Calculated properties

| crystal | symmetry | case | method | remark | result | measured |
|---|---|---|---|---|---|---|
| tetragonal RbNa₂SbO₄ | I4̄2m, tetragonal | under biaxial strain of +2% in the (001) plane | r2SCAN+D3(BJ) | - | lowest q = 0 optical phonon frequency ν_opt (minus sign if imaginary) 104.2 cm^-1; average electronic part of the relative permittivity 2.720; isotropically averaged refractive index n(λ → ∞) 1.649; ne − no 0.016 | - |
| orthorhombic Zn₂CdTe₃ | Cmc2₁, orthorhombic | - | r2SCAN | - | lowest q = 0 optical phonon frequency ν_opt (minus sign if imaginary) 36.35 cm^-1 | - |
| orthorhombic LiH₂I | Pmmn, orthorhombic | - | rVV10 | - | lowest q = 0 optical phonon frequency ν_opt (minus sign if imaginary) -187.8 cm^-1 | - |
| trigonal Cd₃SSe₂ | P3m1, trigonal | - | PBEsol | - | average volume per atom 27 Å³ per atom | - |
| trigonal Al₃PSb₂ | P3m1, trigonal | - | LDA | - | average volume per atom 26 Å³ per atom | - |
| rhombohedral Mg₂NF | R3̄m, rhombohedral | - | PBEsol | - | average volume per atom 11 Å³ per atom | Mg2NF (I41/amd): volume 11.00 Å³/atom (diffraction) |
| trigonal AlGa₃O₄F₄ | P3m1, trigonal | - | PBEsol+D3 | - | average volume per atom 11 Å³ per atom | - |
| orthorhombic dicobalt carbide | Pnnm, orthorhombic | under biaxial strain of -2.25% in the (001) plane | PET-OMat-S (machine-learned potential) | - | average volume per atom 9 Å³ per atom | unstrained Co2C (Pnnm): volume 9.38 Å³/atom (diffraction) |
| monoclinic Cu₄TiTe₃S | Cm, monoclinic | - | PBEsol | - | electron band mass 0.72 m_e | - |
| alpha-quartz silicon dioxide | - | - | non-SCC DFTB (tight binding) | - | E − E(P41212) -1.77 meV per atom | - |
| tetragonal Mo₂RuRh₃Si₂ | I4mm, tetragonal | - | r2SCAN | - | calculated energy band gap 0.0 eV | - |
| Ru2Pt3 | R-3m | +0.8% biaxial strain in the (0001) plane | HSE06 | - | density of states within about 0.2 eV of the Fermi energy 0.810 states/eV per atom; strain energy 3.405 meV per atom; average in-plane stress (σxx + σyy)/2 (tensile > 0) 4.627 GPa | - |
| LaHgHfSb3 | P21/m | - | r2SCAN-L | - | density of states within about 0.4 eV of the Fermi energy 0.362 states/eV per atom | - |
| ZrCoAs | F-43m | - | LDA | - | incompressibility 179 GPa | - |
| tetragonal MgY₂Sc | P4/mmm, tetragonal | - | HSE06 | - | calculated energy band gap 0.0 eV | - |
| Cu2CdIn2Se3S2 | Cm | - | PET-OMAD-S (machine-learned potential) | - | ΔEf -0.5 eV/atom | - |
| rhombohedral In₅Al₂Sb₇ | R3m, rhombohedral | - | r2SCAN | - | electron band mass 0.03 m_e | - |
| YSc2AlN4 | R3m | - | PBEsol | - | elastic stiffness constant C44 132.8 GPa; VRH Poisson's ratio 0.233; longitudinal sound speed in the polycrystalline material 8.900 km s⁻¹; transverse acoustic velocity vT in polycrystalline form 5.254 km s⁻¹; ΘD (elastic) 774.3 K | - |
| B33 NiTi | - | under biaxial strain of -1.5% in the (001) plane | MACE-MPA-0 (machine-learned potential) | - | average volume per atom 14 Å³ per atom | unstrained NiTi (P21/m): volume 13.68 Å³/atom (diffraction) |
| rhombohedral CuAuV₂O₆ | R3, rhombohedral | - | PBEsol | doubtful: it relaxed to a cell whose proportions differ from the given one's by over 8% | calculated energy band gap 0.6 eV | - |
| tetragonal LaTi₂GaC | P4/mmm, tetragonal | - | PBEsol | - | average volume per atom 18 Å³ per atom | - |
| orthorhombic Au₄AgSn₃ | Pmm2, orthorhombic | under uniaxial strain of +2% in the [001] direction | PBEsol | - | lowest q = 0 optical phonon frequency ν_opt (minus sign if imaginary) 25.07 cm^-1 | - |
| trigonal Sr₂CN₂F₂ | P3̄m1, trigonal | under uniaxial strain of +0.5% in the [11̄00] direction | r2SCAN | - | calculated Eg (direct) 4.102 eV | - |
| AgInSTe | Cc | - | vdW-DF-C09 | - | lowest q = 0 optical phonon frequency ν_opt (minus sign if imaginary) 12.77 cm^-1 | - |